Simulation summary

1. TiV2Sn (Ama2), fixed TiNb2Sn cell: DFT-PBEsol magnetization M 0.3 μB per atom
2. delafossite LaCuO2 (R-3m), -2.4% biaxial strain in the (0001) plane: DFT (r2SCAN) (remark: without LO-TO splitting) highest phonon wavenumber at q = 0 (without LO–TO splitting) 656 cm⁻¹ [experiment: unstrained LaCuO2 (3-layer polytype, R-3m): highest zone-centre phonon 652 cm⁻¹ (powder, Raman)]
3. TlInMo2O8 (P-3m1): DD-RSH-CAM computed VBM–CBM gap 7.4 eV
4. Bi4O7 (P-1), +3% biaxial strain in (100), no Poisson relaxation: DFT-PBEsol E_strain 16.85 meV atom⁻¹, ⟨σ∥⟩ (tension positive) 5.211 GPa
5. FeSi-type PtAl: optPBE-vdW mean atomic volume 15 Å3/atom
6. Zr4CuRh (P4/mmm): PET-OMAD-S (machine-learned potential) highest zone-center phonon frequency of the computed cell 220.4 cm⁻¹
7. SiSb2Se4 (R-3m): MS-B86bl (remark: doubtful: it includes the strain energy of another functional's geometry) formation energy -0.1 eV/atom
8. Au2Ni3Sn2 (R-3m): AM05 formation energy -0.2 eV/atom